Q: What does WC give for Cu₄SiCO₆ [C2] (remark: doubtful)?
A: The directional harmonic mean hole mass ⟨1/mh*⟩⁻¹ is 3.602 m0.

Q: What does SCAN give for NaSr₂O₆Br [Fm-3m] (remark: doubtful)?
A: The directional harmonic mean hole mass ⟨1/mh*⟩⁻¹ is 1.467 m0.

Task: estimate the GLLB-SC result for BiAlO₃ [R3m] (remark: doubtful).
Answer: directional harmonic mean hole mass ⟨1/mh*⟩⁻¹ 1.121 m0

Q: What does r2SCAN give for PbSnSeTe [R3m] (remark: doubtful)?
A: The directional harmonic mean hole mass ⟨1/mh*⟩⁻¹ is 0.095 m0.

Q: What does LDA give for BeZn₃S₄ [P3m1]?
A: The directional harmonic mean hole mass ⟨1/mh*⟩⁻¹ is 0.470 m0.

Task: estimate the mBJ result for MgTiO3 [P4mm] (remark: doubtful).
Answer: directional harmonic mean hole mass ⟨1/mh*⟩⁻¹ 1.918 m0

Q: What does LDA give for Cs₄Cr₂S₅ [Cm] (remark: doubtful)?
A: The directional harmonic mean hole mass ⟨1/mh*⟩⁻¹ is 3.972 m0.

Task: estimate the rVV10 result for Al₂B₂N₃As [Pmm2] (remark: doubtful).
Answer: directional harmonic mean hole mass ⟨1/mh*⟩⁻¹ 0.411 m0

Q: What does PBE give for defect chalcopyrite ZnGa₂Se₄ (+1% biaxial strain in the (001) plane)?
A: The directional harmonic mean hole mass ⟨1/mh*⟩⁻¹ is 0.312 m0, the strain energy per atom is 0.702 meV atom⁻¹ and the average in-plane stress (tensile positive) is 0.525 GPa.

Q: What does PBEsol give for AlGaS₃ [R32]?
A: The directional harmonic mean hole mass ⟨1/mh*⟩⁻¹ is 0.592 m0, the shear modulus (VRH average) is 43.98 GPa, the isotropic Young's modulus in the Voigt–Reuss–Hill (VRH) scheme is 114.9 GPa, the elastic stiffness c11 is 169.4 GPa and the elastic stiffness c12 is 77.09 GPa.

Task: estimate the AM05 result for Au₂O₃ [Fdd2].
Answer: directional harmonic mean hole mass ⟨1/mh*⟩⁻¹ 2.211 m0

Q: What does r2SCAN give for TiSiC₂ [Cm] (-1.2% biaxial strain in the (001) plane)?
A: The directional harmonic mean hole mass ⟨1/mh*⟩⁻¹ is 0.861 m0.

Q: What does PBEsol+U give for NaY₂FeO₆ [R-3] (+1.5% uniaxial strain along [0001]) (remark: doubtful)?
A: The directional harmonic mean hole mass ⟨1/mh*⟩⁻¹ is 3.438 m0.

Task: estimate the r2SCAN result for Rb₃NbO₈ [I-42m] (-0.5% biaxial strain in the (100) plane) (remark: doubtful).
Answer: directional harmonic mean hole mass ⟨1/mh*⟩⁻¹ 4.420 m0

Task: estimate the PBE result for PbCdSe2 [Pmn21].
Answer: directional harmonic mean hole mass ⟨1/mh*⟩⁻¹ 0.535 m0

Q: What does LDA give for 2H-WSe₂?
A: The directional harmonic mean hole mass ⟨1/mh*⟩⁻¹ is 0.841 m0.
Measurements on WSe2 (1H monolayer, P63/mmc) find a hole mass of 0.4 m_e (monolayer, doped, scanning SET compressibility).

Q: What does PBE give for CdZnNbVO₇ [P1] (-3% biaxial strain in the (001) plane, other dimensions held)?
A: The directional harmonic mean hole mass ⟨1/mh*⟩⁻¹ is 2.628 m0 and the average in-plane stress (tensile positive) is -6.464 GPa.

Task: estimate the r2SCAN result for ScNbO₄ [P-4m2] (on the lattice of AlNbO4).
Answer: directional harmonic mean hole mass ⟨1/mh*⟩⁻¹ 1.152 m0

Q: What does LDA give for PbO [Cmce]?
A: The directional harmonic mean hole mass ⟨1/mh*⟩⁻¹ is 1.586 m0.

Q: What does PBEsol give for cubic perovskite SrSnO₃ (remark: doubtful)?
A: The directional harmonic mean hole mass ⟨1/mh*⟩⁻¹ is 0.991 m0.

Task: estimate the PBE result for MgZnO2 [R-3m] (-1% biaxial strain in the (0001) plane).
Answer: directional harmonic mean hole mass ⟨1/mh*⟩⁻¹ 1.074 m0, strain energy per atom 2.310 meV atom⁻¹ and average in-plane stress (tensile positive) -3.528 GPa

Task: estimate the GLLB-SC result for InAlSeTe [P3m1] (-0.8% biaxial strain in the (0001) plane).
Answer: directional harmonic mean hole mass ⟨1/mh*⟩⁻¹ 0.343 m0

Task: estimate the r2SCAN result for CsLuTi₂O₆ [Amm2].
Answer: directional harmonic mean hole mass ⟨1/mh*⟩⁻¹ 1.601 m0

Task: estimate the GFN1-xTB (tight binding) result for TiSi5C6 [P31m] (remark: doubtful).
Answer: directional harmonic mean hole mass ⟨1/mh*⟩⁻¹ 3.295 m0